DFT results

Calculations on calcite (calcium carbonate) with revPBE+D3 yield a calculated least direct gap of 5.21 eV.
Calculations on cubic silver molybdate with vdW-DF3-opt2 yield a lattice constant a of 9.297 Å. In the lab, it shows a = 9.26 Å (spinel).
With DFT-r2SCAN, we obtain for D022 vanadium trialuminide a lattice constant a of 3.742 Å and a lattice constant c of 8.234 Å. When it is measured, a = 3.78, c = 8.33 Å (D0_22).
With B3LYP, we obtain for α-iron tetraphosphide a calculated least direct gap of 2.36 eV. Experimentally, FeP4 (P21/c) has a band gap of 0.32 eV (monoclinic, 300 K, thermal gap, twice the resistivity activation energy, resistivity vs temperature).
With vdW-DF2, we obtain for K2CuGa3Se6 (space group C2/c, no. 15) a volume of 29.1 Å³ per atom. In experiments on it, the volume is 26.18 Å³/atom (293 K, diffraction).
Calculations on BaNiF4 (space group Cmc21) with r²SCAN+D4, with HSE06's ε∞ yield a static dielectric constant of 9.8.
With revPBE+D3, we obtain for pyrite FeS2 (space group Pa-3) a bulk modulus of 176 GPa. When FeS2 (Pa-3) is measured, the bulk modulus is 142.7 GPa (295 K, Voigt-Reuss-Hill average of measured elastic constants).
Calculations on wurtzite-derived beryllium silicon nitride with OFR2 yield a lattice constant a of 4.984 Å, a lattice constant b of 5.758 Å and a lattice constant c of 4.692 Å. Experiment gives BeSiN2 (Pna21) a = 4.977, b = 5.747, c = 4.674 Å (diffraction, on the paper's own axes).